Calculated properties

| crystal | space group | system | observed | theory | result |
|---|---|---|---|---|---|
| PtPd2Ni3Si3 | Pm | biaxial ε∥ = +2%, (001) plane | - | PBE | volume 13.4 Å³ per atom |
| PbSi7C8 | R3m | biaxial ε∥ = +0.5%, (0001) plane | - | PBEsol | lattice constant a 3.167 Å; lattice constant c 62.29 Å; density 4.604 g/cm³; mean distance to the nearest neighbour 1.897 Å; shortest distance from Pb to its first shell of neighbours 2.115 Å; longest distance from Pb to its first shell of neighbours 2.283 Å |
| In3GaSb2Bi2 | Cm | - | - | PBEsol | volume 34.6 Å³ per atom |
| MgCdCu4Si2Se8 | Pm | biaxial ε∥ = -1%, (001) plane | - | PBEsol | volume 21.6 Å³ per atom |
| Cu2CN2 | I4/mmm | - | - | WC | lowest optical phonon at the zone centre (negative if imaginary) 37.13 cm⁻¹ |
| HfS2 | P-3m1 | on the lattice of HfSe2 | - | PBE+D3(BJ) | computed smallest direct gap 1.942 eV |
| L12 AgPt3 | Pm-3m | - | - | PBE | density of states within about 0.2 eV of the Fermi level 0.944 states/eV per atom; Drude plasma energy (mean over directions) 6.355 eV; resistivity times mean free path, ρλ (mean over directions) 6.876 10⁻¹⁶ Ω m² |
| BiTaO4 | I41/amd | - | BiTaO4 (Pnna): volume = 13.72 Å³/atom (diffraction) | PBE | volume 16.2 Å³ per atom |
| W5Mo2N7 | P-6m2 | - | - | r²SCAN | lattice constant a 2.862 Å; lattice constant c 20.21 Å; density 14.01 g/cm³; mean distance to the nearest neighbour 2.171 Å; shortest distance from Mo to its first shell of neighbours 2.239 Å; longest distance from Mo to its first shell of neighbours 2.249 Å |
| GeSiN2O | Cc | +1.5% biaxial strain in the (010) plane | - | PET-OMAD-S (machine-learned potential) | volume 13.2 Å³ per atom |
| Pt2GaBi | Pmmn | - | - | PBEsol | lattice constant a 4.083 Å; lattice constant b 5.518 Å; lattice constant c 6.908 Å; density 14.27 g/cm³; mean distance to the nearest neighbour 2.606 Å; shortest distance from Pt to its first shell of neighbours 2.529 Å |
| TaMo3N4 | R-3m | under 12 GPa | - | PBE | lattice constant a 3.061 Å; lattice constant c 29.66 Å; density 10.87 g/cm³; mean distance to the nearest neighbour 2.151 Å; shortest distance from Mo to its first shell of neighbours 2.152 Å; longest distance from Mo to its first shell of neighbours 2.173 Å |
| ScBN2 | P-6m2 | in the AlBN2 lattice | - | LDA | density of states within about 0.2 eV of the Fermi level 0.435 states/eV per atom; mean Fermi velocity 2.739 10⁵ m/s |
| Ta5NbN6 | Cm | - | - | revTPSS | density of states within about 0.4 eV of the Fermi level 0.113 states/eV per atom |
| Mg2CdZnS4 | P3m1 | - | - | PW91 | hole mass (harmonic mean over directions) 0.593 m_e |
| As2Te3 | - | two-dimensional (2D) nanosheet, -0.8% in-plane biaxial strain | - | CHGNet 0.3.0 (machine-learned potential) | energy relative to the unstrained cell 0.130 meV/atom; mean in-plane stress, positive in tension -0.063 N/m |
| Hf3NbO8 | P-4m2 | biaxial ε∥ = -1%, (001) plane | - | PBE | lattice constant a 3.560 Å; lattice constant c 10.49 Å; density 9.450 g/cm³; mean distance to the nearest neighbour 2.051 Å; shortest distance from Hf to its first shell of neighbours 2.056 Å; longest distance from Hf to its first shell of neighbours 2.057 Å |
| LiAgSn2 | P-3m1 | - | - | PBE | density 6.245 g/cm³; mean distance to the nearest neighbour 2.786 Å; lattice constant a 4.447 Å; lattice constant c 5.469 Å; mean distance from the Ag site to its 8 nearest neighbours 2.811 Å |
| GeSi3O8 | Immm | biaxial ε∥ = +0.75%, (001) plane | - | PBEsol | longest distance from Ge to its first shell of neighbours 1.880 Å; strain normal to the (001) plane -0.222 % |
| ScInY2O6 | R3 | - | - | r²SCAN | computed band gap 4.52 eV |
| rock-salt ZrN | - | - | - | WC | density of states within about 0.2 eV of the Fermi level 0.324 states/eV per atom; mean Fermi velocity 10.41 10⁵ m/s |
| ZrTiN2 | P4/mmm | biaxial ε∥ = -1.6%, (001) plane | - | PET-OMAD-S (machine-learned potential) | energy relative to the unstrained cell 11.41 meV/atom; mean in-plane stress, positive in tension -11.13 GPa |
| Cr4ZrVC4 | C2/m | - | - | PBE | volume 10.5 Å³ per atom |
| ScCd4 | I4/m | - | - | PBEsol | lattice constant a 6.744 Å; lattice constant c 4.564 Å; density 7.913 g/cm³; mean distance to the nearest neighbour 2.958 Å |